PET-OMat-S+D3(BJ) (machine-learned potential) predicts that ordered Cd<sub>0.5</sub>Mg<sub>0.5</sub>S<sub>0.5</sub>Se<sub>0.5</sub> in P3m1 has a volume of 25.5 Å³ per atom.
PET-OMAD-S (machine-learned potential) predicts that GaAl7As8 in C2/m (-2.25% uniaxial strain along [100]) has a volume of 18.0 Å³ per atom.
SevenNet-l3i5 (machine-learned potential) gives In$_3$AlGaN$_2$P$_3$ in Cm, #8 a volume of 19.0 Å³ per atom.
DFT (r2SCAN) predicts that AlB2-type NbB<sub>2</sub> has a volume of 9.3 Å³ per atom.
PET-MAD-S 1.6+D3(BJ) (machine-learned potential) gives ordered WS<sub>0.5</sub>SeTe<sub>0.5</sub> in P3m1 (ordering with P3m1 symmetry, 5% of pairs unlike) a volume of 21.0 Å³ per atom.
DFT-PBE gives Cu<sub>6</sub>Ca<sub>2</sub>P<sub>5</sub> in I4/mmm a volume of 15.3 Å³ per atom.
DFT-PBEsol gives KCu2TaSe4 in Ama2 a volume of 24.8 Å³ per atom. When KCu2TaSe4 (Ama2) is measured, the volume is 25.52 Å³/atom (diffraction).
PET-MAD-S 1.6 (machine-learned potential) gives NbZrN<sub>2</sub> in P4/mmm a volume of 11.5 Å³ per atom.
DFT-PBE gives hexagonal close-packed Sr a volume of 55.2 Å³ per atom. As measured, Sr (Fm-3m) has a volume of 56.32 Å³/atom (diffraction).
DFT-PBE gives ordered AgTa<sub>0.5</sub>Nb<sub>0.5</sub>O<sub>3</sub> in R3 a volume of 12.6 Å³ per atom.
DFT-PBEsol gives Y<sub>2</sub>GeSiO<sub>7</sub> in C2/m (-3% uniaxial deformation along [100]) a volume of 13.4 Å³ per atom.
MS2 gives SnGeSe4 in I-4 (-0.75% biaxial strain in the (001) plane) a volume of 30.1 Å³ per atom.